Relaxed structures from a DFT study of Ag on Ta's site in Ta3N5 (Cmcm)

They can include metastable forms and reference structures, such as a clean host or a free molecule. Learned potentials proposed many of the starting structures, and made any amorphous part.

A periodic cell (AgN100Ta59, charge +2), relaxed in r2SCAN with forces of up to 0.12 eV/Å left:
160
Lattice="5.8084 -5.1308 10.2984 5.8084 -5.1308 -10.2984 13.553 5.1308 0" pbc="T T T"
Ta 15.494 -1.364 -9.674
N 13.561 -1.966 -9.529
N 5.795 -4.636 -8.994
Ta 9.704 -3.113 -7.718
Ta 13.54 -3.106 -7.701
N 11.62 -2.397 -7.719
N 15.482 -2.437 -7.707
N 9.723 -4.65 -6.392
N 13.557 -4.631 -6.366
N 15.428 0.514 -6.379
N 6.227 -4.522 -6.183
Ta 19.401 -1.441 -5.968
N 9.674 -1.999 -5.872
N 13.543 -1.954 -5.891
N 21.35 -1.957 -5.931
N 17.441 -1.83 -5.925
Ta 7.707 -1.344 -5.874
Ta 9.722 -6.475 -5.763
Ta 11.598 -1.34 -5.777
Ta 15.472 -1.313 -5.757
N 6.777 -4.366 -5.001
N 7.566 -3.379 -4.691
Ta 9.732 -3.738 -4.523
Ta 13.576 -3.742 -4.523
Ta 17.44 -3.696 -4.509
Ta 15.499 1.426 -4.517
N 11.622 -3.193 -4.385
N 3.829 -3.081 -4.388
N 15.521 -3.146 -4.394
N 19.382 -2.852 -4.401
N 7.744 -0.547 -3.996
N 9.69 -5.607 -3.928
N 13.575 -5.594 -3.919
N 11.607 -0.472 -3.935
N 15.513 -0.459 -3.923
Ag 18.682 0.47 -3.44
N 9.617 -2.696 -2.665
N 11.626 -7.829 -2.554
Ta 9.704 -7.137 -2.557
Ta 13.576 -7.129 -2.57
N 13.542 -2.655 -2.597
Ta 3.892 -1.988 -2.613
Ta 11.587 -1.995 -2.583
Ta 15.474 -1.987 -2.57
N 11.606 2.44 -2.567
N 15.46 2.435 -2.551
Ta 13.552 3.126 -2.571
N 17.419 -2.697 -2.546
N 21.324 -2.716 -2.541
Ta 7.694 -1.893 -2.509
N 5.824 -2.49 -2.414
Ta 19.376 -2.153 -2.364
N 19.331 -0.455 -1.409
N 9.669 -5.609 -1.221
N 13.553 -5.584 -1.234
N 17.415 -5.594 -1.22
N 21.341 -5.604 -1.215
N 3.819 -0.456 -1.217
N 7.76 -0.461 -1.204
N 11.592 -0.459 -1.232
N 15.473 -0.461 -1.226
N 3.856 -3.151 -0.755
N 11.589 -3.128 -0.794
N 15.455 -3.15 -0.768
N 9.71 -8.283 -0.731
N 13.565 -8.257 -0.748
N 7.762 -3.154 -0.731
N 19.362 -3.2 -0.716
N 9.681 2 -0.749
N 13.538 2.006 -0.739
Ta 11.645 -8.863 -0.591
Ta 9.664 -3.755 -0.614
Ta 17.348 -3.766 -0.591
Ta 21.371 -3.775 -0.583
Ta 5.809 -3.677 -0.633
Ta 13.518 -3.737 -0.623
Ta 7.749 1.403 -0.588
Ta 11.613 1.389 -0.624
Ta 15.482 1.398 -0.631
Ta 9.662 -6.478 0.633
Ta 13.592 -6.465 0.606
Ta 17.431 -6.488 0.622
Ta 3.87 -1.343 0.595
Ta 11.599 -1.344 0.617
Ta 15.467 -1.344 0.617
Ta 13.557 3.796 0.602
N 15.511 -7.08 0.747
N 5.812 -1.983 0.742
N 17.403 -1.956 0.733
N 13.534 -1.943 0.746
N 21.287 -1.947 0.738
Ta 7.759 -1.371 0.671
Ta 19.343 -1.376 0.7
N 11.633 -7.062 0.772
N 9.684 -1.963 0.767
N 11.628 3.184 0.794
N 15.486 3.181 0.788
N 5.822 -4.652 1.183
N 9.697 -4.632 1.221
N 13.543 -4.613 1.213
N 17.398 -4.632 1.239
N 21.298 -4.643 1.237
N 3.908 0.499 1.222
N 7.738 0.493 1.238
N 11.592 0.507 1.235
N 15.497 0.496 1.229
Ta 11.634 -8.13 2.528
N 9.658 -7.596 2.545
N 13.606 -7.524 2.535
N 19.333 -2.361 2.527
Ta 5.829 -3.131 2.584
Ta 9.696 -3.115 2.607
Ta 13.541 -3.079 2.57
Ta 17.385 -3.085 2.576
Ta 21.294 -3.09 2.585
N 3.907 -2.46 2.566
N 7.757 -2.414 2.572
N 11.618 -2.384 2.584
N 15.477 -2.39 2.571
Ta 11.563 2.024 2.567
Ta 15.573 2.004 2.562
N 13.57 2.719 2.623
N 5.814 -4.638 3.93
N 9.649 -4.631 3.936
N 13.566 -4.608 3.9
N 17.401 -4.625 3.92
N 15.483 0.507 3.943
N 11.656 0.546 3.957
N 11.614 -6.938 4.196
N 5.829 -1.969 4.384
N 13.555 -1.969 4.405
N 17.415 -1.955 4.389
N 21.275 -1.96 4.364
N 9.698 -1.927 4.396
Ta 7.761 -1.348 4.548
Ta 11.633 -1.326 4.546
Ta 9.728 -6.55 4.583
Ta 19.359 -1.358 4.56
Ta 15.48 -1.339 4.553
Ta 9.691 -3.748 5.74
Ta 13.556 -3.763 5.763
Ta 5.826 -3.746 5.775
Ta 17.416 -3.739 5.773
Ta 15.513 1.426 5.773
N 3.876 -3.165 5.922
N 7.756 -3.141 5.922
N 11.629 -3.118 5.91
N 15.483 -3.14 5.915
N 19.344 -3.119 5.922
N 9.72 -5.578 6.384
N 19.37 -0.461 6.391
N 11.694 -0.415 6.391
N 15.426 -0.436 6.389
N 9.695 -2.66 7.734
N 13.559 -2.706 7.724
Ta 11.63 -1.994 7.724
Ta 15.483 -1.998 7.725
N 19.383 -0.45 9.102
N 11.631 -3.134 9.535
Ta 9.693 -3.741 9.673

A periodic cell (AgN100Ta59, charge -4), relaxed in r2SCAN with forces of up to 0.13 eV/Å left:
160
Lattice="5.8084 -5.1308 10.2984 5.8084 -5.1308 -10.2984 13.553 5.1308 0" pbc="T T T"
Ta 15.491 -1.365 -9.684
N 13.556 -1.968 -9.556
N 5.811 -4.646 -9.145
Ta 9.692 -3.112 -7.728
Ta 13.563 -3.112 -7.735
N 11.641 -2.427 -7.74
N 15.486 -2.428 -7.749
N 5.785 -4.684 -6.539
N 13.551 -4.651 -6.38
N 9.693 -4.643 -6.377
N 15.499 0.481 -6.377
N 9.725 -1.949 -5.959
N 13.568 -1.974 -5.919
N 17.399 -2.025 -5.942
N 21.257 -1.952 -5.876
Ta 9.651 -6.488 -5.753
Ta 7.725 -1.394 -5.759
Ta 11.63 -1.365 -5.769
Ta 15.5 -1.356 -5.75
Ta 19.303 -1.259 -5.762
Ta 13.562 -3.76 -4.54
Ta 17.419 -3.794 -4.55
Ta 9.697 -3.723 -4.538
Ta 15.54 1.406 -4.524
N 15.476 -3.16 -4.389
N 3.836 -3.059 -4.382
N 11.637 -3.139 -4.39
N 7.887 -2.963 -4.412
N 13.558 1.98 -4.399
N 19.346 -3.371 -4.328
Ag 6.263 -4.164 -3.974
N 9.659 -5.598 -3.92
N 13.549 -5.612 -3.927
N 18.828 -0.797 -3.933
N 11.629 -0.478 -3.917
N 15.513 -0.485 -3.921
N 7.727 -0.429 -3.899
N 11.616 -7.813 -2.59
Ta 13.556 -7.15 -2.573
Ta 9.67 -7.139 -2.582
N 13.561 -2.714 -2.565
N 21.29 -2.692 -2.572
Ta 19.293 -2.073 -2.607
Ta 3.912 -2.044 -2.626
Ta 7.751 -1.988 -2.598
Ta 11.624 -2.023 -2.56
Ta 15.49 -2.025 -2.577
N 11.62 2.41 -2.574
Ta 13.564 3.097 -2.576
N 17.373 -2.819 -2.544
N 9.727 -2.725 -2.531
N 15.466 2.399 -2.55
N 5.834 -2.469 -2.358
N 9.683 -5.617 -1.223
N 13.566 -5.617 -1.227
N 17.423 -5.629 -1.223
N 21.304 -5.609 -1.233
N 3.804 -0.486 -1.213
N 7.84 -0.472 -1.207
N 11.618 -0.492 -1.222
N 15.49 -0.491 -1.222
N 19.401 -0.497 -1.221
N 9.677 -8.292 -0.771
N 13.552 -8.289 -0.767
N 3.866 -3.189 -0.755
N 9.689 1.976 -0.763
N 13.543 1.959 -0.755
N 7.774 -3.166 -0.733
N 11.637 -3.161 -0.732
N 15.479 -3.156 -0.731
N 19.345 -3.203 -0.711
Ta 11.611 -8.897 -0.631
Ta 5.825 -3.752 -0.641
Ta 9.691 -3.772 -0.617
Ta 13.563 -3.776 -0.602
Ta 17.418 -3.776 -0.613
Ta 21.285 -3.752 -0.624
Ta 7.757 1.371 -0.62
Ta 11.621 1.362 -0.616
Ta 15.495 1.367 -0.621
Ta 9.7 -6.518 0.633
Ta 13.537 -6.52 0.634
Ta 17.42 -6.509 0.619
Ta 3.866 -1.373 0.599
Ta 7.757 -1.377 0.615
Ta 11.617 -1.386 0.629
Ta 15.485 -1.364 0.628
Ta 19.365 -1.365 0.609
Ta 13.552 3.768 0.604
N 11.62 -7.084 0.729
N 15.495 -7.111 0.749
N 5.809 -1.959 0.762
N 9.687 -1.978 0.781
N 13.554 -1.964 0.779
N 17.421 -1.973 0.763
N 21.295 -1.975 0.756
N 11.616 3.16 0.752
N 15.483 3.156 0.761
N 9.697 -4.664 1.236
N 13.556 -4.658 1.233
N 17.397 -4.667 1.246
N 21.293 -4.652 1.224
N 5.793 -4.644 1.23
N 3.893 0.473 1.228
N 7.738 0.483 1.228
N 11.607 0.472 1.219
N 15.473 0.485 1.237
N 9.667 -7.586 2.564
N 13.581 -7.576 2.561
Ta 5.788 -3.11 2.569
Ta 9.666 -3.149 2.597
Ta 13.56 -3.123 2.594
Ta 17.428 -3.113 2.572
Ta 21.298 -3.117 2.579
N 11.614 -2.46 2.582
N 3.857 -2.426 2.587
N 7.737 -2.438 2.577
N 15.495 -2.424 2.579
N 19.354 -2.433 2.569
Ta 11.617 2.018 2.567
Ta 15.461 2.032 2.59
N 13.54 2.675 2.555
Ta 11.615 -8.274 2.652
N 9.62 -4.656 3.941
N 5.802 -4.645 3.921
N 13.623 -4.617 3.932
N 17.451 -4.644 3.928
N 11.594 0.457 3.905
N 15.499 0.49 3.925
N 11.638 -6.915 4.228
N 5.795 -1.958 4.388
N 9.668 -1.963 4.381
N 17.431 -1.969 4.381
N 21.288 -1.971 4.367
N 13.557 -1.93 4.381
Ta 7.732 -1.372 4.53
Ta 11.604 -1.384 4.526
Ta 15.501 -1.362 4.535
Ta 19.373 -1.373 4.53
Ta 9.734 -6.574 4.585
Ta 9.675 -3.782 5.741
Ta 13.563 -3.757 5.747
Ta 5.801 -3.76 5.763
Ta 17.442 -3.76 5.769
Ta 15.468 1.375 5.773
N 7.741 -3.161 5.908
N 11.616 -3.17 5.904
N 15.5 -3.154 5.907
N 3.876 -3.149 5.909
N 9.722 -5.592 6.406
N 11.552 -0.512 6.369
N 15.557 -0.489 6.373
N 19.366 -0.481 6.371
N 9.676 -2.7 7.728
N 13.56 -2.677 7.728
Ta 11.611 -2.033 7.718
Ta 15.499 -2.016 7.718
N 19.361 -0.491 9.041
N 11.62 -3.185 9.528
Ta 9.675 -3.777 9.675

A periodic cell (AgN100Ta59, charge -2), relaxed in r2SCAN:
160
Lattice="5.8084 -5.1308 10.2984 5.8084 -5.1308 -10.2984 13.553 5.1308 0" pbc="T T T"
Ta 15.485 -1.363 -9.69
N 13.551 -1.965 -9.548
N 5.8 -4.65 -9.148
Ta 9.678 -3.108 -7.733
Ta 13.555 -3.109 -7.735
N 11.622 -2.425 -7.735
N 15.484 -2.422 -7.74
N 5.814 -4.787 -6.698
N 9.679 -4.642 -6.382
N 13.554 -4.649 -6.384
N 15.495 0.488 -6.387
N 5.808 -2.041 -5.917
N 9.698 -1.957 -5.932
N 13.563 -1.969 -5.92
N 17.421 -1.991 -5.933
N 21.3 -1.99 -5.934
Ta 9.672 -6.494 -5.781
Ta 11.631 -1.37 -5.773
Ta 15.502 -1.36 -5.779
Ta 19.362 -1.353 -5.809
Ta 7.76 -1.423 -5.712
Ag 5.807 -3.831 -4.727
Ta 13.563 -3.762 -4.542
Ta 17.435 -3.768 -4.546
Ta 9.688 -3.749 -4.524
Ta 15.487 1.38 -4.529
N 15.492 -3.163 -4.399
N 19.362 -3.215 -4.395
N 11.636 -3.146 -4.397
N 13.539 1.982 -4.405
N 3.772 -3.075 -4.342
N 7.848 -3.075 -4.341
N 19.359 -0.582 -4.008
N 9.672 -5.617 -3.937
N 13.556 -5.616 -3.936
N 7.754 -0.468 -3.897
N 11.624 -0.482 -3.927
N 15.5 -0.487 -3.934
N 11.617 -7.826 -2.596
Ta 13.562 -7.151 -2.588
Ta 9.676 -7.145 -2.596
N 13.567 -2.718 -2.576
N 17.426 -2.708 -2.585
N 21.297 -2.703 -2.589
Ta 3.889 -2.034 -2.575
Ta 7.739 -2.035 -2.575
Ta 11.628 -2.026 -2.574
Ta 15.499 -2.018 -2.591
Ta 19.363 -1.982 -2.604
N 11.604 2.41 -2.582
Ta 13.549 3.1 -2.587
N 9.726 -2.718 -2.541
N 15.449 2.41 -2.546
N 5.811 -2.52 -2.388
N 9.69 -5.616 -1.238
N 13.563 -5.617 -1.239
N 17.434 -5.614 -1.237
N 21.294 -5.612 -1.24
N 3.829 -0.476 -1.215
N 7.799 -0.478 -1.21
N 11.624 -0.492 -1.229
N 15.475 -0.49 -1.235
N 19.361 -0.459 -1.25
N 9.676 -8.295 -0.782
N 13.552 -8.291 -0.778
N 15.5 -3.163 -0.765
N 19.362 -3.15 -0.776
N 9.676 1.977 -0.764
N 13.53 1.964 -0.755
Ta 11.612 -8.9 -0.662
Ta 5.811 -3.716 -0.663
N 3.849 -3.169 -0.744
N 7.774 -3.169 -0.741
N 11.642 -3.165 -0.747
Ta 9.699 -3.766 -0.627
Ta 13.568 -3.77 -0.624
Ta 17.436 -3.759 -0.636
Ta 21.292 -3.756 -0.641
Ta 7.748 1.363 -0.623
Ta 11.605 1.359 -0.624
Ta 15.477 1.366 -0.633
Ta 9.682 -6.504 0.609
Ta 13.554 -6.509 0.61
Ta 17.427 -6.5 0.607
Ta 3.865 -1.366 0.613
Ta 7.76 -1.37 0.614
Ta 11.624 -1.384 0.617
Ta 15.489 -1.375 0.609
Ta 19.361 -1.345 0.596
Ta 13.544 3.748 0.589
N 11.618 -7.104 0.723
N 15.492 -7.099 0.749
N 17.429 -1.966 0.748
N 21.294 -1.963 0.741
N 5.813 -1.951 0.752
N 9.694 -1.98 0.769
N 13.56 -1.98 0.766
N 11.606 3.161 0.751
N 15.48 3.16 0.753
N 9.695 -4.661 1.225
N 13.565 -4.66 1.22
N 5.806 -4.64 1.219
N 17.431 -4.648 1.213
N 21.29 -4.641 1.21
N 3.873 0.488 1.225
N 7.747 0.485 1.228
N 11.595 0.471 1.214
N 15.486 0.47 1.216
Ta 11.614 -8.246 2.541
Ta 5.802 -3.113 2.549
N 13.547 2.621 2.525
N 9.677 -7.552 2.561
N 13.556 -7.549 2.564
Ta 9.683 -3.139 2.579
Ta 13.553 -3.14 2.581
Ta 17.429 -3.115 2.559
Ta 21.296 -3.106 2.558
N 11.622 -2.454 2.573
N 3.873 -2.43 2.559
N 7.75 -2.446 2.57
N 15.491 -2.45 2.566
N 19.359 -2.424 2.556
Ta 11.614 2.006 2.561
Ta 15.48 2.006 2.559
N 9.706 -4.673 3.931
N 13.527 -4.675 3.931
N 5.797 -4.646 3.912
N 17.437 -4.65 3.912
N 11.602 0.47 3.91
N 15.5 0.47 3.91
N 5.806 -1.964 4.375
N 9.681 -1.97 4.375
N 13.553 -1.969 4.375
N 17.42 -1.973 4.371
N 21.282 -1.958 4.361
Ta 7.742 -1.372 4.518
Ta 11.614 -1.376 4.524
Ta 15.486 -1.375 4.521
Ta 19.351 -1.366 4.519
Ta 9.665 -6.551 4.585
Ta 5.806 -3.763 5.749
Ta 9.683 -3.777 5.749
Ta 13.551 -3.779 5.75
Ta 17.423 -3.766 5.757
Ta 15.483 1.365 5.752
N 3.873 -3.164 5.897
N 7.746 -3.164 5.896
N 11.617 -3.167 5.904
N 15.485 -3.169 5.898
N 9.674 -5.598 6.399
N 11.612 -0.492 6.365
N 15.5 -0.492 6.363
N 19.358 -0.482 6.36
N 9.682 -2.694 7.717
N 13.553 -2.698 7.72
Ta 11.62 -2.023 7.715
Ta 15.486 -2.022 7.713
N 19.354 -0.495 9.038
N 11.617 -3.165 9.531
Ta 9.677 -3.767 9.672

A periodic cell (AgN100Ta59), relaxed in r2SCAN with forces of up to 0.13 eV/Å left:
160
Lattice="5.8084 -5.1308 10.2984 5.8084 -5.1308 -10.2984 13.553 5.1308 0" pbc="T T T"
Ta 15.489 -1.38 -9.69
N 13.56 -1.971 -9.551
N 5.85 -4.617 -9.081
Ta 9.695 -3.116 -7.733
Ta 13.542 -3.127 -7.74
N 11.63 -2.42 -7.744
N 15.475 -2.448 -7.743
N 5.705 -4.767 -6.529
N 13.555 -4.651 -6.384
N 9.686 -4.649 -6.395
N 15.468 0.483 -6.397
Ta 19.359 -1.633 -5.97
N 9.696 -1.974 -5.948
N 13.553 -1.973 -5.922
N 17.398 -1.967 -5.931
N 21.33 -1.98 -5.95
Ta 9.697 -6.478 -5.77
Ta 11.61 -1.374 -5.774
Ta 15.468 -1.355 -5.774
Ta 7.697 -1.454 -5.707
N 6.022 -4.812 -5.326
Ta 13.546 -3.762 -4.542
Ta 9.66 -3.719 -4.53
Ta 17.408 -3.749 -4.528
Ta 15.503 1.392 -4.533
N 15.494 -3.177 -4.392
N 3.817 -3.101 -4.373
N 7.819 -3.053 -4.375
N 11.629 -3.14 -4.405
N 19.365 -2.997 -4.364
N 13.545 1.992 -4.393
N 9.662 -5.618 -3.941
N 13.549 -5.614 -3.937
N 7.703 -0.456 -3.906
N 11.607 -0.476 -3.931
N 15.506 -0.493 -3.938
Ag 5.319 -4.565 -3.348
N 11.626 -7.828 -2.589
Ta 9.697 -7.134 -2.585
Ta 13.575 -7.146 -2.591
N 9.728 -2.731 -2.551
N 13.557 -2.715 -2.582
N 17.403 -2.718 -2.558
N 21.319 -2.709 -2.556
Ta 3.885 -2.009 -2.611
Ta 7.731 -2.031 -2.641
Ta 11.622 -2.016 -2.586
Ta 15.474 -2.013 -2.583
N 11.616 2.409 -2.573
N 15.452 2.398 -2.551
Ta 13.551 3.1 -2.57
N 5.806 -2.462 -2.371
Ta 19.359 -2.187 -2.371
N 19.328 -0.478 -1.41
N 9.684 -5.616 -1.237
N 13.567 -5.61 -1.243
N 17.401 -5.62 -1.234
N 21.34 -5.618 -1.235
N 3.804 -0.476 -1.222
N 7.826 -0.483 -1.214
N 11.642 -0.487 -1.231
N 15.462 -0.489 -1.233
N 9.71 -8.306 -0.765
N 13.564 -8.28 -0.772
N 7.767 -3.188 -0.767
N 15.47 -3.164 -0.758
N 9.689 1.982 -0.762
N 3.849 -3.175 -0.749
N 19.359 -3.229 -0.732
N 11.632 -3.149 -0.746
N 13.54 1.983 -0.735
Ta 11.646 -8.896 -0.646
Ta 13.54 -3.768 -0.621
Ta 17.352 -3.798 -0.597
Ta 21.38 -3.789 -0.607
Ta 5.817 -3.676 -0.623
Ta 9.685 -3.749 -0.641
Ta 7.759 1.355 -0.638
Ta 11.621 1.362 -0.642
Ta 15.485 1.375 -0.647
Ta 9.653 -6.474 0.605
Ta 13.596 -6.492 0.598
Ta 17.439 -6.52 0.612
Ta 3.876 -1.361 0.597
Ta 7.772 -1.369 0.596
Ta 11.621 -1.398 0.612
Ta 15.474 -1.378 0.61
Ta 13.557 3.781 0.619
N 15.509 -7.106 0.737
N 11.621 -7.049 0.72
N 5.824 -1.998 0.732
N 17.413 -1.98 0.732
N 21.281 -1.966 0.709
Ta 19.345 -1.384 0.685
N 9.69 -1.991 0.76
N 13.555 -1.972 0.768
N 11.618 3.173 0.767
N 15.493 3.171 0.764
N 5.815 -4.668 1.19
N 9.678 -4.655 1.225
N 13.575 -4.654 1.217
N 17.41 -4.66 1.229
N 21.305 -4.654 1.218
N 3.918 0.48 1.213
N 7.731 0.476 1.223
N 11.57 0.469 1.213
N 15.519 0.468 1.218
Ta 11.624 -8.097 2.462
N 9.644 -7.575 2.523
N 13.583 -7.583 2.53
N 3.903 -2.46 2.549
N 19.349 -2.38 2.514
Ta 11.553 1.969 2.518
Ta 15.562 1.974 2.522
N 13.557 2.59 2.512
Ta 5.83 -3.134 2.58
Ta 9.682 -3.144 2.594
Ta 13.552 -3.145 2.598
Ta 17.401 -3.114 2.573
Ta 21.299 -3.109 2.567
N 7.752 -2.444 2.576
N 11.622 -2.444 2.576
N 15.492 -2.435 2.572
N 5.82 -4.653 3.918
N 9.66 -4.663 3.93
N 13.585 -4.654 3.93
N 17.437 -4.641 3.915
N 11.612 0.492 3.933
N 15.507 0.488 3.935
N 11.615 -7.013 4.202
N 5.814 -1.974 4.378
N 9.69 -1.957 4.384
N 17.432 -1.962 4.37
N 21.285 -1.987 4.358
N 13.561 -1.946 4.375
Ta 7.754 -1.369 4.519
Ta 11.626 -1.365 4.527
Ta 15.49 -1.365 4.534
Ta 9.733 -6.578 4.579
Ta 19.369 -1.373 4.556
Ta 9.69 -3.773 5.728
Ta 13.559 -3.775 5.726
Ta 5.824 -3.761 5.76
Ta 17.427 -3.762 5.757
Ta 15.518 1.381 5.77
N 3.874 -3.179 5.91
N 7.753 -3.165 5.902
N 11.626 -3.147 5.899
N 15.495 -3.15 5.902
N 9.714 -5.601 6.379
N 11.658 -0.464 6.377
N 15.458 -0.465 6.379
N 19.374 -0.479 6.377
N 9.69 -2.689 7.718
N 13.563 -2.686 7.726
Ta 11.628 -2.027 7.711
Ta 15.485 -2.026 7.718
N 19.364 -0.485 9.072
N 11.629 -3.166 9.523
Ta 9.69 -3.765 9.661

A periodic cell (AgN100Ta59, charge -3, atomic moments summing to 0.8 μB), relaxed in r2SCAN:
160
Lattice="5.8084 -5.1308 10.2984 5.8084 -5.1308 -10.2984 13.553 5.1308 0" pbc="T T T"
Ta 15.49 -1.365 -9.692
N 13.556 -1.966 -9.559
N 5.807 -4.645 -9.155
Ta 9.686 -3.109 -7.738
Ta 13.561 -3.107 -7.743
N 11.633 -2.423 -7.747
N 15.489 -2.421 -7.745
N 5.804 -4.758 -6.667
N 9.69 -4.642 -6.392
N 13.553 -4.644 -6.392
N 15.482 0.489 -6.392
N 9.71 -1.953 -5.955
N 13.567 -1.966 -5.929
N 17.427 -1.988 -5.931
N 21.295 -1.986 -5.933
Ta 9.668 -6.487 -5.779
Ta 11.63 -1.368 -5.78
Ta 15.505 -1.354 -5.776
Ta 19.362 -1.32 -5.798
Ta 7.74 -1.409 -5.739
Ag 5.811 -3.858 -4.605
Ta 17.435 -3.773 -4.551
Ta 13.565 -3.756 -4.549
Ta 9.689 -3.73 -4.539
Ta 15.487 1.4 -4.54
N 19.362 -3.285 -4.39
N 15.489 -3.157 -4.405
N 11.64 -3.138 -4.403
N 3.748 -3.032 -4.376
N 7.874 -3.031 -4.375
N 19.363 -0.679 -3.963
N 9.656 -5.608 -3.941
N 13.552 -5.609 -3.942
N 7.723 -0.455 -3.908
N 11.626 -0.479 -3.931
N 15.516 -0.479 -3.937
N 11.615 -7.815 -2.602
Ta 9.676 -7.142 -2.602
Ta 13.558 -7.146 -2.591
N 13.567 -2.713 -2.581
N 17.417 -2.737 -2.582
N 21.306 -2.733 -2.585
Ta 3.889 -2.032 -2.606
Ta 7.738 -2.033 -2.606
Ta 11.628 -2.023 -2.577
Ta 15.499 -2.017 -2.598
Ta 19.364 -2.039 -2.608
N 11.607 2.408 -2.585
Ta 13.549 3.104 -2.587
N 9.729 -2.717 -2.544
N 15.446 2.413 -2.547
N 5.811 -2.529 -2.405
N 9.688 -5.616 -1.242
N 13.564 -5.614 -1.243
N 17.431 -5.618 -1.242
N 21.305 -5.615 -1.243
N 3.816 -0.476 -1.23
N 7.804 -0.478 -1.226
N 11.624 -0.491 -1.233
N 15.476 -0.488 -1.241
N 19.36 -0.481 -1.246
N 9.68 -8.288 -0.78
N 13.552 -8.286 -0.783
N 3.852 -3.171 -0.761
N 7.769 -3.171 -0.757
N 11.641 -3.163 -0.75
N 15.494 -3.159 -0.766
N 9.679 1.974 -0.77
N 13.531 1.964 -0.76
Ta 11.612 -8.897 -0.652
Ta 5.81 -3.735 -0.673
N 19.361 -3.182 -0.746
Ta 9.694 -3.766 -0.635
Ta 13.567 -3.768 -0.626
Ta 17.432 -3.764 -0.636
Ta 21.295 -3.76 -0.637
Ta 7.75 1.362 -0.633
Ta 11.61 1.361 -0.626
Ta 15.479 1.368 -0.64
Ta 9.685 -6.505 0.609
Ta 13.552 -6.51 0.611
Ta 17.427 -6.504 0.602
Ta 3.866 -1.369 0.595
Ta 7.755 -1.371 0.596
Ta 11.621 -1.383 0.613
Ta 15.488 -1.37 0.604
Ta 19.36 -1.35 0.592
Ta 13.547 3.759 0.59
N 11.619 -7.093 0.724
N 15.496 -7.101 0.738
N 5.811 -1.954 0.739
N 17.423 -1.969 0.743
N 21.292 -1.965 0.737
N 11.611 3.16 0.747
N 15.481 3.161 0.746
N 9.689 -1.976 0.758
N 13.558 -1.974 0.76
N 9.693 -4.657 1.219
N 13.564 -4.656 1.215
N 17.418 -4.655 1.215
N 5.804 -4.64 1.214
N 21.297 -4.649 1.212
N 3.884 0.484 1.212
N 7.744 0.484 1.217
N 11.599 0.472 1.212
N 15.485 0.475 1.212
N 9.665 -7.562 2.548
N 13.573 -7.561 2.549
Ta 5.797 -3.108 2.542
N 19.35 -2.428 2.549
N 13.549 2.627 2.523
Ta 11.614 -8.234 2.572
Ta 9.672 -3.132 2.572
Ta 13.557 -3.131 2.576
Ta 17.427 -3.115 2.554
Ta 21.291 -3.106 2.558
N 11.618 -2.453 2.566
N 3.871 -2.426 2.553
N 7.743 -2.433 2.561
N 15.49 -2.438 2.56
Ta 11.621 2.012 2.562
Ta 15.477 2.013 2.557
N 5.794 -4.64 3.905
N 9.643 -4.649 3.923
N 13.587 -4.65 3.923
N 17.44 -4.647 3.909
N 11.597 0.471 3.902
N 15.51 0.472 3.903
N 11.619 -7.016 4.272
N 21.273 -1.952 4.34
N 5.803 -1.958 4.369
N 9.675 -1.956 4.365
N 13.552 -1.953 4.368
N 17.42 -1.973 4.364
Ta 7.736 -1.366 4.513
Ta 11.609 -1.374 4.516
Ta 15.49 -1.372 4.516
Ta 19.355 -1.363 4.512
Ta 9.688 -6.538 4.559
Ta 5.804 -3.758 5.744
Ta 9.677 -3.769 5.739
Ta 13.554 -3.771 5.741
Ta 15.484 1.359 5.747
Ta 17.425 -3.764 5.751
N 3.876 -3.157 5.891
N 7.743 -3.156 5.893
N 11.616 -3.162 5.892
N 15.489 -3.166 5.895
N 19.344 -3.14 5.888
N 9.707 -5.584 6.388
N 11.59 -0.497 6.358
N 15.521 -0.496 6.358
N 19.359 -0.477 6.356
N 9.679 -2.689 7.712
N 13.555 -2.691 7.714
Ta 11.617 -2.024 7.707
Ta 15.491 -2.022 7.71
N 19.351 -0.49 9.033
N 11.618 -3.17 9.521
Ta 9.676 -3.768 9.664
